First-principles data

CdSnSbAs [Cc] by HSE06 => calculated direct gap Eg^dir 0.17 eV
La2TaNbO8 [I-4m2], spin polarisation off by HSE06 => calculated direct gap Eg^dir 6.09 eV, density ρ 5.71 g/cc
Bi2GaO5 [Cc] by HSE06 => calculated direct gap Eg^dir 2.55 eV, calculated energy gap including spin-orbit interaction 2.48 eV, density ρ 7.68 g/cc, signed distance to the hull of all other phases (positive above) 57 meV per atom
GaSiO3 [P1] by HSE06 => calculated direct gap Eg^dir 4.49 eV
Ag24S8BrF7 [R3] by HSE06 => calculated direct gap Eg^dir 1.76 eV
CuPN2 [I-42d] by r²SCANh => calculated direct gap Eg^dir 3.31 eV, density ρ 5.34 g/cc, signed distance to the hull of all other phases (positive above) -18 meV per atom
LiGe2N3 [Cmc21] by HSE06 => calculated direct gap Eg^dir 4.38 eV, calculated energy gap including spin-orbit interaction 4.37 eV [measured: band gap = 4.16 eV]
mullite-type YMn2O5 by HSE06 => calculated direct gap Eg^dir 3.07 eV, calculated energy gap including spin-orbit interaction 3.02 eV [measured: optical gap = 1.21 eV]
orthorhombic perovskite SmScO3 by HSE06 (remark: 4f levels left out) => calculated direct gap Eg^dir 6.24 eV, calculated energy gap including spin-orbit interaction 6.23 eV [measured: SmScO3 (Pnma): band gap = 5.55 eV (film, ellipsometry)]
BaVTeO6 [P-31c] by r²SCANh => calculated direct gap Eg^dir 2.37 eV, density ρ 5.14 g/cc, signed distance to the hull of all other phases (positive above) 28 meV per atom
Mg3BN3 [P4/mmm] by r²SCAN => calculated direct gap Eg^dir 0.86 eV
ZrP2O6F2 [P-3m1] by HSE06 => calculated direct gap Eg^dir 6.02 eV
AgSbTe [Pnma] by HSE06 => calculated direct gap Eg^dir 0.14 eV, calculated energy gap including spin-orbit interaction 0.00 eV
HgZn2S3 [Imm2] by HSE06 => calculated direct gap Eg^dir 2.07 eV, calculated energy gap including spin-orbit interaction 2.06 eV
MoTc2P12 [C2/c] by HSE06 => calculated direct gap Eg^dir 0.83 eV, calculated energy gap including spin-orbit interaction 0.48 eV
AgMoO2(AsO4) [Pnma] by r²SCAN => calculated direct gap Eg^dir 2.15 eV
ordered Cd0.5Zn0.5Se [R3m] by r²SCAN+rVV10 => calculated direct gap Eg^dir 1.18 eV [measured: Cd0.5Zn0.5Se (alloy, F-43m): band gap = 2.1 eV (experimental value quoted from Adachi's 2009 compilation)]
K2GeTe4 [P21/c] by HSE06 => calculated direct gap Eg^dir 1.84 eV, calculated energy gap including spin-orbit interaction 1.65 eV
AuInSe2 [I-42m] by HSE06 => calculated direct gap Eg^dir 2.64 eV, calculated energy gap including spin-orbit interaction 2.25 eV
Ba3Sc4O9 [R-3m] by HSE06 => calculated direct gap Eg^dir 5.24 eV, calculated energy gap including spin-orbit interaction 4.95 eV
PdSeO4 [C2/c] by HSE06 => calculated direct gap Eg^dir 3.47 eV, calculated energy gap including spin-orbit interaction 3.23 eV
BaTb2PdO5 [P4/mbm] by HSE06 (remark: 4f levels left out) => calculated direct gap Eg^dir 4.07 eV
GeF3 [Fm-3m] by HSE06 => calculated direct gap Eg^dir 5.81 eV, calculated energy gap including spin-orbit interaction 5.15 eV
K2CeO3 [C2/m] by HSE06 => calculated direct gap Eg^dir 4.22 eV, calculated energy gap including spin-orbit interaction 4.11 eV
Ba2Zr3S8 [C2/m] by HSE06 => calculated direct gap Eg^dir 2.03 eV, calculated energy gap including spin-orbit interaction 1.76 eV
PbFCl-type CaBrF [P4/nmm] by HSE06 => calculated direct gap Eg^dir 6.49 eV
RbLi3Se2 [C2/m] by HSE06 => calculated direct gap Eg^dir 3.56 eV
NaGaGeS4 [P21/c] by HSE06 => calculated direct gap Eg^dir 3.72 eV, calculated energy gap including spin-orbit interaction 3.67 eV
Ba2FeNbO6 [Fm-3m] by HSE06 => calculated direct gap Eg^dir 3.37 eV
CdCl2-type NiCl2 [R-3m] by HSE06 => calculated direct gap Eg^dir 4.35 eV [measured: band gap = 4.7 eV]
ilmenite-type MnGeO3 [R-3] by HSE06 => calculated direct gap Eg^dir 3.65 eV, calculated energy gap including spin-orbit interaction 3.55 eV
BiGeTe3 [R-3] by HSE06 => calculated direct gap Eg^dir 0.57 eV